DFT results

| Crystal | Space group | Case | measured | Theory | Remark | Result |
|---|---|---|---|---|---|---|
| As3Co3Y | Ama2 | - | - | DFT-PBE | - | lattice constant a 16.89 Å; lattice constant b 6.754 Å; lattice constant c 4.139 Å |
| cubic boron arsenide | - | - | a = 4.777 Å, density = 5.22 g/cm³ (zincblende, 300 K) | DFT (r2SCAN) | - | lattice constant a 4.784 Å; density 5.201 g/cm³; mean distance to the nearest neighbour 2.071 Å |
| Ag2CuIn | P3m1 | - | - | DFT (r2SCAN) | - | lattice constant a 2.984 Å; lattice constant c 27.70 Å; density 9.190 g/cm³; mean distance to the nearest neighbour 2.784 Å; shortest distance from In to its first shell of neighbours 2.755 Å; longest distance from In to its first shell of neighbours 3.096 Å |
| Ga2TeSe | R3m | at 2 GPa | - | PBE+D3(BJ) | - | lattice constant a 3.887 Å; lattice constant c 23.52 Å; density 5.601 g/cm³; mean distance to the nearest neighbour 2.489 Å; shortest distance from Ga to its first shell of neighbours 2.416 Å; longest distance from Ga to its first shell of neighbours 2.614 Å |
| awaruite (FeNi3) | - | - | a = 3.54 Å (L1_2) | DFT-PBE | - | lattice constant a 3.543 Å; density 8.662 g/cm³; mean distance to the nearest neighbour 2.505 Å; shortest distance from Ni to its first shell of neighbours 2.505 Å; longest distance from Ni to its first shell of neighbours 2.505 Å |
| silicon nitride | P63/m | at 20 gigapascals | Si3N4 (β, P63/m) at ambient pressure: a = 7.59, c = 2.92 Å (powder, X-ray and electron diffraction), density = 3.1 g/cm³ (ceramic, hot-pressed) | DFT-PBEsol | - | lattice constant a 7.438 Å; lattice constant c 2.848 Å; density 3.414 g/cm³; mean distance to the nearest neighbour 1.697 Å |
| Br8Ge3Sn | P-6m2 | (0001) plane strained biaxially by -1.5% | - | rev-vdW-DF2 | - | lattice constant a 3.864 Å; lattice constant c 29.64 Å; density 4.228 g/cm³; mean distance to the nearest neighbour 2.888 Å; shortest distance from Sn to its first shell of neighbours 2.983 Å; longest distance from Sn to its first shell of neighbours 2.983 Å |
| O4SiSn | Pc | uniaxially strained by +2% along [010] | - | DFT-PBEsol | - | lattice constant a 5.224 Å; lattice constant b 5.431 Å; lattice constant c 9.059 Å; density 3.332 g/cm³; mean distance to the nearest neighbour 1.686 Å; shortest distance from Sn to its first shell of neighbours 1.940 Å |
| Ge2Si | I-4m2 | (110) plane strained biaxially by +2% | - | DFT (r2SCAN) | - | lattice constant a 3.966 Å; lattice constant c 17.05 Å; density 4.295 g/cm³; mean distance to the nearest neighbour 2.432 Å; shortest distance from Ge to its first shell of neighbours 2.425 Å; longest distance from Ge to its first shell of neighbours 2.464 Å |
| Ru3Si2Th | P6/mmm | - | - | DFT (r2SCAN) | - | lattice constant a 5.643 Å; lattice constant c 3.560 Å; density 10.00 g/cm³; mean distance to the nearest neighbour 2.554 Å; shortest distance from Th to its first shell of neighbours 3.258 Å; longest distance from Th to its first shell of neighbours 3.560 Å |
| Cl9CsW3 | P-3 | - | - | DFT (r2SCAN) | - | lattice constant a 9.653 Å; lattice constant c 8.587 Å; density 4.809 g/cm³; mean distance to the nearest neighbour 2.511 Å; shortest distance from Cs to its first shell of neighbours 3.482 Å; longest distance from Cs to its first shell of neighbours 3.485 Å |
| As2NiTb2 | P63/mmc | - | - | DFT-PBE | - | lattice constant a 4.108 Å; lattice constant c 14.37 Å |
| La2PbTiO6 | R-3 | - | - | DFT-PBE | - | lattice constant a 6.129 Å; lattice constant c 14.18 Å; density 6.790 g/cm³; mean distance to the nearest neighbour 2.124 Å |
| BrGaMnSe2 | P2/m | - | - | DFT-PBEsol | not the ground state | lattice constant a 4.105 Å; lattice constant b 3.644 Å; lattice constant c 7.991 Å; density 5.114 g/cm³; mean distance to the nearest neighbour 2.545 Å; β of the conventional cell 100.0 ° |
| AlGa3In4N8 | P3m1 | (11-20) plane strained biaxially by -1.5% | - | DFT (r2SCAN) | - | lattice constant a 3.327 Å; lattice constant c 21.63 Å; density 6.379 g/cm³; mean distance to the nearest neighbour 1.998 Å; shortest distance from Ga to its first shell of neighbours 1.917 Å; longest distance from Ga to its first shell of neighbours 2.024 Å |
| PdSn4 | Ccce | (100) plane strained biaxially by -2.25% | PdSn4 (Ccce): a = 6.442, b = 11.445, c = 6.389 Å (diffraction, on the paper's own axes) | DFT-PBE | - | lattice constant a 6.663 Å; lattice constant b 11.40 Å; lattice constant c 6.383 Å; density 7.959 g/cm³; mean distance to the nearest neighbour 2.800 Å; shortest distance from Pd to its first shell of neighbours 2.800 Å |
| Ge2Si2TaW | C2/m | (010) plane strained biaxially by +1% | - | DFT-PBEsol | - | lattice constant a 8.857 Å; lattice constant b 3.256 Å; lattice constant c 6.626 Å; density 10.61 g/cm³; mean distance to the nearest neighbour 2.685 Å; shortest distance from Si to its first shell of neighbours 2.683 Å |
| B5GaN3P3 | P-6m2 | - | - | rev-vdW-DF2 | - | lattice constant a 3.036 Å; lattice constant c 19.97 Å; density 2.695 g/cm³; mean distance to the nearest neighbour 1.754 Å |
| GaN3Sr3 | P63/m | - | a = 7.584, c = 5.41 Å (235 K, diffraction), density = 4.616 g/cm³ (hexagonal, 235 K, calculated from X-ray cell) | DFT-PBEsol | - | lattice constant a 7.518 Å; lattice constant c 5.371 Å; density 4.732 g/cm³; mean distance to the nearest neighbour 2.176 Å |
| Ag2AuIn3 | Amm2 | uniaxially strained by +1% along [100] | - | DFT (LDA) | - | lattice constant a 4.450 Å; lattice constant b 3.262 Å; lattice constant c 16.00 Å; density 10.83 g/cm³; mean distance to the nearest neighbour 2.859 Å; shortest distance from Au to its first shell of neighbours 2.848 Å |
| Zr5TiN6 | C2/m | +1.5% uniaxial strain along [001] | - | DFT-PBEsol | - | lattice constant a 10.02 Å; lattice constant b 4.506 Å; lattice constant c 6.469 Å; density 7.060 g/cm³; mean distance to the nearest neighbour 2.232 Å; shortest distance from N to its first shell of neighbours 2.214 Å |
| Co3Al | P-3m1 | -3% uniaxial strain along [11-20] | - | DFT-PBE | - | lattice constant a 2.596 Å; lattice constant c 7.973 Å; density 7.430 g/cm³; mean distance to the nearest neighbour 2.468 Å; shortest distance from Al to its first shell of neighbours 2.507 Å; longest distance from Al to its first shell of neighbours 2.596 Å |
| Ge5N8Si | Pm | - | - | DFT-PBEsol | - | lattice constant a 8.008 Å; lattice constant b 3.067 Å; lattice constant c 8.023 Å; density 4.891 g/cm³; mean distance to the nearest neighbour 1.815 Å; β of the conventional cell 119.9 ° |
| Ba2ZrMoO6 | Fm-3m | -3.6% uniaxial strain along [111] | - | DFT-PBEsol | - | lattice constant a 8.174 Å; density 6.794 g/cm³; mean distance to the nearest neighbour 2.170 Å; shortest distance from Zr to its first shell of neighbours 2.094 Å; longest distance from Zr to its first shell of neighbours 2.094 Å; mean transverse strain 1.121 % |
| hcp iridium | - | (11-20) plane strained biaxially by -3% | unstrained Ir (fcc, Fm-3m): density = 22.65 g/cm³ (0 K) | DFT-PBE | - | lattice constant a 2.707 Å; lattice constant c 4.312 Å; density 22.70 g/cm³; mean distance to the nearest neighbour 2.663 Å; shortest distance from Ir to its first shell of neighbours 2.663 Å; longest distance from Ir to its first shell of neighbours 2.826 Å |
| Ge3N8Si3 | Imm2 | (100) plane strained biaxially by +0.75% | - | DFT (r2SCAN) | - | lattice constant a 5.616 Å; lattice constant b 5.696 Å; lattice constant c 8.040 Å; density 5.348 g/cm³; mean distance to the nearest neighbour 1.862 Å; shortest distance from Si to its first shell of neighbours 1.792 Å |
| HfMn16Sm2 | R3m | - | - | DFT-PBE | - | lattice constant a 8.812 Å; lattice constant c 11.85 Å |
| O6PbSr2Zr | P4/mmm | - | - | DFT-PBEsol | - | lattice constant a 4.185 Å; lattice constant c 8.322 Å; density 6.490 g/cm³; mean distance to the nearest neighbour 2.246 Å |
| VCoSi | Pnma | -1.5% biaxial strain in the (001) plane | VCoSi (Pnma): a = 5.954, b = 3.596, c = 6.856 Å (293 K, diffraction, on the paper's own axes) | DFT-PBEsol | - | lattice constant a 5.803 Å; lattice constant b 3.467 Å; lattice constant c 6.831 Å; density 6.667 g/cm³; mean distance to the nearest neighbour 2.295 Å; shortest distance from Co to its first shell of neighbours 2.213 Å |
| Fe2Mn | Fmmm | (010) plane strained biaxially by -0.8% | - | DFT-PBE | - | lattice constant a 2.774 Å; lattice constant b 4.006 Å; lattice constant c 11.97 Å; density 8.316 g/cm³; mean distance to the nearest neighbour 2.424 Å; shortest distance from Fe to its first shell of neighbours 2.424 Å |
| DyMnZn4 | Pmma | - | - | DFT-PBE | - | lattice constant a 7.596 Å; lattice constant b 3.980 Å; lattice constant c 6.988 Å |
| BiInSb2Se6 | R3m | at 2 gigapascals | - | PBE+D3(BJ) | - | lattice constant a 4.010 Å; lattice constant c 54.55 Å; density 6.829 g/cm³; mean distance to the nearest neighbour 2.797 Å; mean distance from the Se site to its first shell of neighbours 2.864 Å |